DFT results

crystal	space group	system	functional	remark	result	experimental value
ScGe2BiTe5	#156	(0001)-plane biaxial strain: -2%	vdW-DF-C09	-	calculated E_gap 0.57 eV	-
Zr8Co2N	#12	-2.4% strain applied along the [010] axis	DFT (r2SCAN)	doubtful: the average over energy may be far from the value at the Fermi level itself, and can even change the other way	DOS within ~0.4 eV of EF 0.886 states/eV per atom	-
SrRh2SiGe	#129	-	PET-MAD-S 1.6 (machine-learned potential)	-	elastic-constant Debye temperature TD 312.4 K	-
WMoCo2	#123	-	SevenNet-l3i5 (machine-learned potential)	without LO-TO splitting	highest-frequency Γ mode without LO–TO splitting 246 cm^-1	-
UPd2Ge2	#139	-	DFT (LDA)	-	net spin moment 0.00 μ_B/atom	-
CeY3Rh4P4	C2	+2% biaxial strain in the (001) plane, other dimensions held	hybrid DFT (HSE06)	doubtful: the average over energy may be far from the value at the Fermi level itself, and can even change the other way	DOS within ~0.4 eV of EF 0.449 states/eV per atom	-
C14H18Br2N2Pd	#2	-	r2SCAN+D3(BJ)	doubtful	electron band mass 5.81 m0	-
Y6IrO12	#148	+3% strain applied along the [0001] axis	optPBE-vdW	-	largest local spin magnetic moment μ_spin 1.569 μB	-
LiFeF6	#148	-	DFT (r2SCAN)	-	largest local spin magnetic moment μ_spin 2.533 μB	-
MnTe	#194	(0001)-plane biaxial strain: +1%	DFT (PBEsol)	doubtful	lattice parameter c 6.185 Å	unstrained MnTe (P63/mmc): a = 4.138, c = 6.705 Å (polycrystal, 290 K, neutron powder diffraction)
GeSb4Se7	#164	-	DFT (r2SCAN)	doubtful: it includes the strain energy of another functional's geometry	formation energy from the elements -0.25 eV atom⁻¹	-
ZnTe	#186	+2% (0001) biaxial strain, out-of-plane dimension fixed	DFT (PBEsol)	-	strain energy Es 7.193 meV per atom; mean biaxial stress (tension positive) 2.250 GPa	-
Fe2Au6Li	#12	lattice fixed to that of Fe2Au6Cu	mBEEF	-	net spin moment 0.75 μ_B/atom	-
CaGe2S3	I4/mmm	on the lattice of CaSn2S3	TASK	-	reciprocal of the direction-averaged inverse hole effective mass 0.196 m0	-
RhCo3	#187	-	DFT (r2SCAN)	-	formation energy from the elements 0.03 eV atom⁻¹	-
Ni3Sb2	#72	(001)-plane biaxial strain: +2%	DFT (PBEsol)	-	mean atomic volume 15.8 Å^3/atom	-
IrPtRh4Ni2Al8	#44	-4.5% strain applied along the [001] axis	DFT (PBEsol)	-	mean atomic volume 13.2 Å^3/atom	-
Fe2V2O7	C2/c	-	PET-OMat-S (machine-learned potential)	-	B0 75 GPa	-
Na2OsCl6	#148	(0001)-plane biaxial strain: -1.5%	revTPSS	-	net spin moment 0.00 μ_B/atom	-
WTaMoCo5	#8	lattice fixed to that of WTaMoRu5	DFT (PBEsol)	-	mean distance to the closest neighbouring atom 2.585 Å; avg. NN distance at the Co site (12 neighbors) 2.725 Å	-
LuPt2Ni	#123	-	MS2	-	calculated E_gap 0.00 eV	-
TiPdPb	#216	-	EAM (force field)	-	polycrystalline shear modulus in the Voigt-Reuss-Hill approximation 9.62 GPa; polycrystalline Young's modulus (Hill) 27.89 GPa; C11 114.2 GPa; C12 80.60 GPa; C44 6.51 GPa; Poisson's ratio νH in the Hill approximation 0.449	-
Fe7Pt	#65	(010)-plane biaxial strain: -2%	MEAM (force field)	doubtful: it relaxed to a cell whose proportions differ from the given one's by over 8%	strain energy Es 10.15 meV per atom; mean biaxial stress (tension positive) -6.939 GPa	-
RhNi2Cu2Al5	#99	(001)-plane biaxial strain: -1%	DFT (PBEsol)	-	DOS within ~0.2 eV of EF 0.341 states/eV per atom; mean biaxial stress (tension positive) -1.668 GPa	-